Compound  Space group  System  Theory  Theoretical band gap [eV]  experiment
B3NO6  P1  start: HSE06  GW (G0W0@HSE06)  5.97  -
Al2RuVO6  P-1  -  r2SCAN+U  0.60  -
Zn3MoO6  P-42_1m  -  r²SCAN  2.08  -
CuTi2(PO4)3  Cc  -  r2SCAN+U  1.06  -
Mn3Ir  P6_3/mmc  -  r²SCAN  0.00  Mn3Ir (L12 (AuCu3 type), Pm-3m): band gap 0 eV (metallic, no gap)
rubidium niobate (RbNbO3)  R-3c  -  HSE06  5.43  -
RuIrSe4  P2/m  -  r2SCAN+rVV10  0.00  -
La2Fe3Ga9  Cmcm  -  r²SCAN  0.00  -
ZrTiGe2N5  P2/c  -  r²SCAN  0.00  -
Co3Pd  P6_3/mmc  -  r²SCAN  0.00  -
AgCrVO4  Pmma  -  r2SCAN+U  0.95  -
I-Cu2WS4  I-42m  -  HSE06  2.48  band gap 2.1 eV (powder, diffuse reflectance)
ScHf3N5  Cmcm  -  r²SCAN  0.12  -
La2MgNiO5  P21/m  -  r2SCAN+U  3.17  -
SbAs3Te6  P21/m  -  r2SCAN+rVV10  0.43  -
FeNb5O14  P-1  -  HSE06  2.14  -